DFT results

BaZn2P2 (I4/mmm)
functional: GGA-PBEsol
remark: doubtful
density of states within about 0.2 eV of the Fermi energy: 0.047 states/eV per atom

hexagonal MoWSe4 (P-6m2), neutral H interstitial, 24 atoms per supercell, pure elements as reference
functional: r²SCAN
remark: doubtful: it includes the strain energy of another functional's geometry
formation enthalpy: 1.33 eV

C54 TiSi2 (Fddd), (001) surface, 17.0 Å film
functional: r²SCAN
vacuum work function: 3.62 eV
experiment: TiSi2 (Fddd): work function 3.95 eV

Fe4CoNi2 (R-3m)
functional: MEAM (force field)
B0: 185 GPa

rhombohedral KNaI2 (R-3m), I-site Cl, substituted fraction x = 1/14
functional: HSE06@PBE
calculated largest gap near EF: 4.737 eV
calculated gap between the highest occupied and lowest unoccupied levels: 4.737 eV

orthorhombic SrAu2Ge2 (Fmmm)
functional: GGA-PBEsol
calculated E_gap: 0.00 eV

tetragonal RuIrO4 (P-42_1m), neutral Ru on the Ir site, 24 atoms per supercell, pure elements as reference
functional: r²SCAN
remark: doubtful
formation enthalpy: -0.84 eV

rhombohedral SbAsI6 (R3)
functional: PBE+D3(BJ)
theoretical density: 5.203 g/cm³
average nearest-neighbor distance: 2.889 Å
a-axis length: 7.249 Å
lattice parameter c: 20.15 Å
mean bond length at the Sb site for 6-fold coordination: 3.026 Å
mean bond length at the As site for 6-fold coordination: 2.878 Å

trigonal cadmium metaarsenate (P-31m), neutral As monovacancy, 27-atom supercell
functional: r²SCAN+rVV10
total spin magnetic moment of the cell: 5 μ_B
largest atomic spin magnetic moment: 0.614 μ_B

hexagonal MoVS4 (P-6m2), vanadium-site Al, substituted fraction x = 1/4
functional: SevenNet-0 (machine-learned potential)
remark: doubtful: it includes the strain energy of another functional's geometry
substitutional energy: 1.08 eV

rhombohedral Sn2S3Te (R-3m)
functional: r²SCAN+rVV10
remark: doubtful: it includes the strain energy of another functional's geometry
ΔHf: -0.44 eV per atom

HfTa2Nb2C5 (Cm), (010) surface, 4.5 Å film
functional: GGA-PBE
vacuum work function: 3.34 eV

zincblende gallium(III) phosphide, (110) facet, t_film = 9.7 Å
functional: MS2
electron affinity: 4.34 eV
experiment: electron affinity 3.74 eV ((110) face, photoemission ionisation energy less the band gap)

trigonal NiTeSe (P3m1), neutral Se monovacancy, 27-atom supercell
functional: r²SCAN+D3(BJ)
mean radial shift ⟨Δr⟩ of the defect's first neighbours (negative if inward): 0.180 Å
largest displacement of a host atom: 0.237 Å

PbCdSeTe (R3m), (11-20) surface, 4.3 Å film
functional: DFT-LDA
ionization energy: 5.31 eV

CaF2-type nickel disilicide, (110) facet, t_film = 5.8 Å
functional: revPBE
vacuum work function: 4.76 eV
experiment: NiSi2 (Fm-3m): work function 5.03 eV

hexagonal HfTiB4 (P6/mmm), Ti-site Nb, substituted fraction x = 1/4
functional: LAK
remark: doubtful: it includes the strain energy of another functional's geometry
substitutional energy: 0.99 eV

orthorhombic AuCuO (Cmme)
functional: GGA-PBE
a-axis length: 6.263 Å
cell parameter along the b axis: 6.845 Å
lattice parameter c: 4.386 Å

orthorhombic Fe2Co (Fmmm), (010) facet, t_film = 4.0 Å
functional: GGA-PBEsol
vacuum work function: 4.92 eV

monoclinic AlInGa4Se3S3 (Cm)
functional: r²SCAN+rVV10
remark: doubtful: it includes the strain energy of another functional's geometry
mixing enthalpy with respect to Cm In2Ga4Se3S3 and Cm Al2Ga4Se3S3: 3.679 meV/atom

monoclinic GeSi3 (Cm), Si-site Sb (site 6 of 9), substituted fraction x = 1/18
functional: r²SCAN
calculated largest gap near EF: 0.623 eV
calculated gap between the highest occupied and lowest unoccupied levels: 0.000 eV

monoclinic In5GaSe6 (Cm), isolated sheet, 2-layer-thick film
functional: PBE+D3(BJ)
cleavage energy: 0.31 J/m²

rhombohedral BiSbSeTe2 (R3m), isolated sheet, 2-layer-thick film
functional: PBE+D3(BJ)
average nearest-neighbor distance: 3.013 Å
geometric thickness (center to center of the outermost atoms): 17.05 Å
mean spacing of neighbouring layers: 9.899 Å

cubic carbon (Fd-3m), (110) facet, 18.9 Å film with H-terminated surfaces
functional: HSE06@PBE
electron affinity: 0.81 eV

monoclinic Bi3SbTe6 (Cm), neutral Te self-interstitial, 30-atom supercell
functional: PBE0
calculated largest gap near EF: 1.251 eV
calculated gap between the highest occupied and lowest unoccupied levels: 1.251 eV

orthorhombic BaSrCa2Sn2 (Pmn2_1), Ca-site K (site 2 of 2), substituted fraction x = 1/8
functional: MACE-MPA-0 (machine-learned potential)
substitutional energy: 1.20 eV

hexagonal lutetium (P6_3/mmc), (0001) facet, t_film = 16.1 Å
functional: PET-MAD-S 1.6 (machine-learned potential)
E_surf: 1.24 J/m²

Cs3HF2 (Immm), (001) surface, 6.4 Å film
functional: SevenNet-l3i5 (machine-learned potential)
E_surf: 0.26 J/m²

rhombohedral dititanium nitride (R-3m), (11-20) facet, t_film = 4.5 Å
functional: GGA-PBE
density of states within about 0.2 eV of the Fermi energy: 1.061 states/eV per atom

cubic Li4Zn4As3P (P-43m)
functional: HSE
calculated E_gap: 1.61 eV

fluorite-type AuGa2, (110) facet, t_film = 4.4 Å
functional: GGA-PBE
E_surf: 0.66 J/m²

tetragonal MgAg3 (I4/mmm), (100) facet, t_film = 8.2 Å
functional: EAM (force field)
E_surf: 0.80 J/m²